Q: What does PET-MAD-S 1.6 (machine-learned potential) give for tetragonal Pb2AlNbO6 [P4/mmm, #123] (+3% uniaxial deformation along [110])?
A: The mean atomic volume is 12.4 Å3/atom.

Task: estimate the DFT (PBE) result for tetragonal Mg5Cd2O7 [I4/mmm, #139] (biaxially strained by -1.5% in the (001) plane).
Answer: orientationally averaged effective hole mass (harmonic average) 0.655 m0, strain energy 4.231 meV atom⁻¹ and average in-plane stress (tensile positive) -4.057 GPa

Task: estimate the DFT (PBEsol) result for monoclinic SiCO4 [P2, #3] (biaxially strained by +1.5% in the (001) plane) (remark: without LO-TO splitting).
Answer: highest-frequency Γ mode without LO–TO splitting 1251 cm^-1

Q: What does DFT (PBEsol) give for PbMoCSn [Pmm2]?
A: The electronic density of states near the Fermi level (within about 0.2 eV) is 0.590 states/eV per atom and the mean Fermi velocity ⟨vF⟩ is 3.810 10⁵ m/s.

Q: What does PET-MAD-S 1.6 (machine-learned potential) give for hexagonal ordered TiSe0.5S0.5 [P-6m2, #187]?
A: The E_form is -1.42 eV atom⁻¹.

Task: estimate the DFT (PBEsol) result for TiNbC2 [P4/mmm] (+4.5% biaxial strain in the (001) plane, other dimensions held).
Answer: electronic density of states near the Fermi level (within about 0.2 eV) 0.355 states/eV per atom, mean Fermi velocity ⟨vF⟩ 6.064 10⁵ m/s, strain energy 85.46 meV atom⁻¹ and average in-plane stress (tensile positive) 25.85 GPa

Task: estimate the HSE06@PBE result for an isolated sheet of ZrSnN2Cl2 (+1% in-plane biaxial strain).
Answer: CBM depth below vacuum 5.21 eV

Q: What does DFT (PBEsol) give for monoclinic ordered Sc0.25Al0.75N [Cm, #8]?
A: The orientationally averaged effective hole mass (harmonic average) is 2.763 m0.

Task: estimate the MACE-MPA-0 (machine-learned potential) result for tetragonal PtPdAu6 [P4/mmm, #123] (biaxially strained by -1.2% in the (001) plane).
Answer: mean atomic volume 17.3 Å3/atom

Q: What does rev-vdW-DF2 give for Ti2SSe2Te [P3m1] (+3% biaxial strain in the (0001) plane)?
A: The length of lattice vector a is 3.587 Å, the cell parameter along the c axis is 12.60 Å, the calculated density is 4.891 g/cm^3, the average nearest-neighbour interatomic distance is 2.585 Å, the shortest Te–X distance (X in the first shell) is 2.816 Å and the first-shell Te bond distance (max.) is 2.816 Å.

Q: What does HSE06@PBE give for an isolated sheet of GeBiSbTe4 (remark: doubtful)?
A: The ionization potential (IP) is 5.30 eV.

Task: estimate the revPBE result for α-cesium chloride.
Answer: mean atomic volume 37.8 Å3/atom
Experimentally, CsCl (Pm-3m) has a volume of 35.04 Å³/atom (diffraction).